rock salt sodium fluoride [Fm-3m] was studied in DFT (PBEsol), where its bulk modulus B equals 49 GPa. In experiments on it, the bulk modulus is 48.53 GPa (NaCl structure, 298 K, from single-crystal elastic constants).

Within DFT-LDA, zinc blende ZnS [F-43m] is found to have a calculated E_g^dir of 2.124 eV. Experiment gives ZnS (F-43m) a band gap of 3.6 eV (sphalerite).

Within r2SCAN meta-GGA, cubic ZrW3N4 [Pm-3m] (remark: without LO-TO splitting) is found to have a highest Γ-point phonon frequency of 503 cm⁻¹.

Within DFT (PBE), rock-salt LuS [Fm-3m] (+0.75% biaxial strain in the (001) plane) is found to have a volume per atom of 19.8 A^3/atom. Experimentally, unstrained LuS (Fm-3m) has a volume of 19.12 Å³/atom (diffraction).